Computed values

BaAg2GaSn [Imm2] by PET-OMat-S (machine-learned potential) → mean atomic volume 26.0 Å³/atom
InCuSi2O6 [R32] by DFT-r2SCAN → mean atomic volume 8.8 Å³/atom
ScGe2TaO6 [Amm2] by DFT-PBEsol → mean atomic volume 13.2 Å³/atom
Sr2TeBr2 [R-3m] by MACE-MPA-0+D3(BJ) (machine-learned potential) → mean atomic volume 36.4 Å³/atom
Na2MgZnAs2 [P-4m2] by MS2 → mean atomic volume 20.9 Å³/atom
Al2In2NP3 [Pmm2] by HISS → mean atomic volume 19.6 Å³/atom
iron monoaluminide [Imma], +2% biaxial strain parallel to (001) by DFT-PBEsol → mean atomic volume 12.5 Å³/atom [experiment: unstrained FeAl (Pm-3m): volume 12.32 Å³/atom (diffraction)]
Al2B3N4P [Imm2] by PET-OMAD-S (machine-learned potential) → mean atomic volume 8.7 Å³/atom
MoSrAsO6 [P312] by PET-OMat-S (machine-learned potential) → mean atomic volume 13.9 Å³/atom
InK2Br5 [C2] by PET-MAD-S 1.6 (machine-learned potential) → mean atomic volume 39.8 Å³/atom
GaCuSeTe [I2_12_12_1] by DFT-HSE06 → mean atomic volume 24.9 Å³/atom
BaCaBeN2 [Cmcm] by AM05 → mean atomic volume 17.3 Å³/atom